Task: estimate the ensemble Monte Carlo (on r²SCAN's valleys corrected by HSE06) result for InGa2N3 (Cmc2_1).
Answer: fall of the electrons' velocity between the field of its maximum and twice that field 31 %, maximum drift velocity of electrons 3.40 10⁷ cm/s, field at which electrons reach 90% of their maximum velocity 93 kV/cm, electron mobility along the field by Monte Carlo 2500 cm²/(V s), field at the electrons' peak velocity 140 kV/cm and mean energy of electrons at 300 kV/cm 1.747 eV

Task: estimate the r²SCANh result for Y2HgO4 (C2/m).
Answer: static permittivity 12.8

Task: estimate the r2SCAN meta-GGA result for a (211)-oriented surface of Ta2B (I4/mcm).
Answer: work function 4.49 eV

Q: What does ensemble Monte Carlo (on r²SCAN's valleys corrected by HSE06, with an input set by hand) give for In2Te2Se (Cc) (bands: hse06, direction: fastest, kelvin: 300, field: 100, length: 50, height: 0.79) (remark: with an input chosen by hand)?
A: The maximum drift velocity of electrons is 1.12 10⁷ cm/s, the field at which electrons reach 90% of their maximum velocity is 17 kV/cm, the field at the electrons' peak velocity is 22 kV/cm, the fall of the electrons' velocity between the field of its maximum and twice that field is 29 %, the drift velocity of electrons at 100 kV/cm is 0.51 10⁷ cm/s and the mean energy of electrons at 100 kV/cm is 0.860 eV.

Task: estimate the r2SCAN meta-GGA result for AgCuCdSnS4 (I-4) (temperature: 300).
Answer: lattice thermal conductivity along c at 300 K by the Boltzmann equation in r2SCAN 1.90 W/(m K)

Task: estimate the Meep, on r²SCAN with the gap of HSE06 result for InAl2P3 (Imm2).
Answer: wire-grid extinction ratio at 193 nm 23.6 dB and wire-grid transmittance at 193 nm 38 %

Q: What does r²SCAN+rVV10 give for NiSi3P4 (I-42m)?
A: The highest vibration at Γ, without the longitudinal shift is 511 cm⁻¹, the frequency of the strongest infrared line is 505 cm⁻¹, the share of the strongest infrared line in the strength of all is 35 %, the strength of the strongest infrared line is 916 km/mol per formula unit and the strength per volume of all the infrared lines is 19.02 km/mol per Å³.

Q: What does derived from displacements and Berry phases for the dielectric response (r²SCAN) give for Sr3VO6 (Cmc2_1)?
A: The lowest polar vibration is 84 cm⁻¹.

Task: estimate the Meep, on r²SCAN result for LaCu3Si2 (C2/m).
Answer: wire-grid extinction ratio at 365 nm 26.0 dB and wire-grid transmittance at 365 nm 65 %

Task: estimate the derived from the Bethe-Salpeter equation (on r²SCAN's bands, from G0W0's gap), with any spin-orbit correction result for beta-Al2TiO5 (Cmcm).
Answer: photon energy of the first bright exciton, with its try's spin-orbit shift 4.67 eV

Q: What does r2SCAN meta-GGA give for Li2Cd2O3 (C2/m)?
A: The lattice thermal conductivity along a at 300 K by the Boltzmann equation in r2SCAN is 5.59 W/(m K), the lattice thermal conductivity along b at 300 K by the Boltzmann equation in r2SCAN is 6.67 W/(m K), the lattice thermal conductivity along c at 300 K by the Boltzmann equation in r2SCAN is 5.81 W/(m K), the free path beyond which half of the heat is carried at 300 K by the Boltzmann equation in r2SCAN is 32.6 nm, the mean lattice thermal conductivity with one isotope of each element at 300 K by the Boltzmann equation in r2SCAN is 5.64 W/(m K) and the share of the heat-carrying phonons' scattering that is by four-phonon collisions at 300 K by the Boltzmann equation in r2SCAN is 6.5 %.

Q: What does r2SCAN meta-GGA give for CuCoMn4S8 (F-43m)?
A: The bulk modulus is 80 GPa.

In experiments on PbCo2(HPO3)3 (R3m), the volume is 11.55 Å³/atom (293 K, diffraction).
Task: estimate the r²SCAN+U result for PbCo2(HPO3)3 (R3m).
Answer: volume 11.6 Å³ per atom

Q: What does Boltzmann equation in r²SCAN, with K's mass set to 137.3 give for K2PbIn2O6 (C2/m) (temperature: 300, mass of: K, mass: 137.3)?
A: The share of the lattice thermal conductivity that is tunnelling between modes at 300 K by the Boltzmann equation in r2SCAN, with one element's mass changed is 7.17 %, the share of the heat-carrying phonons' scattering that is by four-phonon collisions at 300 K by the Boltzmann equation in r2SCAN, with one element's mass changed is 8.8 %, the free path beyond which half of the heat is carried at 300 K by the Boltzmann equation in r2SCAN, with one element's mass changed is 9.9 nm, the lattice thermal conductivity along a at 300 K by the Boltzmann equation in r2SCAN, with one element's mass changed is 4.50 W/(m K), the lattice thermal conductivity along b at 300 K by the Boltzmann equation in r2SCAN, with one element's mass changed is 4.57 W/(m K) and the lattice thermal conductivity along c at 300 K by the Boltzmann equation in r2SCAN, with one element's mass changed is 2.25 W/(m K).

Task: estimate the Boltzmann equation in PBEsol result for Mg3ZnSe4 (P-43m) (temperature: 300).
Answer: mean lattice thermal conductivity at 300 K by the Boltzmann equation in PBEsol 12.44 W/(m K), lattice thermal conductivity in its worst direction at 300 K by the Boltzmann equation in PBEsol 12.44 W/(m K), ratio of the best direction's lattice thermal conductivity to the worst's at 300 K by the Boltzmann equation in PBEsol 1.00, mean width of the phonons, as a share of their frequency, at 300 K by the Boltzmann equation in PBEsol 0.91 % and share of the lattice thermal conductivity that is tunnelling between modes at 300 K by the Boltzmann equation in PBEsol 1.24 %

Q: What does Boltzmann equation in PBEsol give for Ba3In2O6 (I4/mmm) (temperature: 300, grain: 20)?
A: The mean width of the phonons, as a share of their frequency, at 300 K by the Boltzmann equation in PBEsol is 11.58 %.